DFT results

Task: estimate the r2SCAN+rVV10 result for NiSe2 [P-3m1, No. 164].
Answer: ΔHf -0.34 eV atom⁻¹
As measured, NiSe2 (Pa-3) has a formation enthalpy of -115.5 kJ/mol (298.15 K, direct reaction calorimetry).

Task: estimate the r2SCAN result for NaMgH3 [R-3, No. 148].
Answer: ΔHf -0.28 eV atom⁻¹
In the lab, NaMgH3 (Pnma) shows a formation enthalpy of -145 kJ/mol (from hydrogen's equilibrium pressures).

Q: What does r2SCAN give for LaPd2Ge2 [I4/mmm, No. 139]?
A: The ΔHf is -0.89 eV atom⁻¹.

Task: estimate the r2SCAN result for Sr2AgO2Cl [R-3m].
Answer: ΔHf -2.29 eV atom⁻¹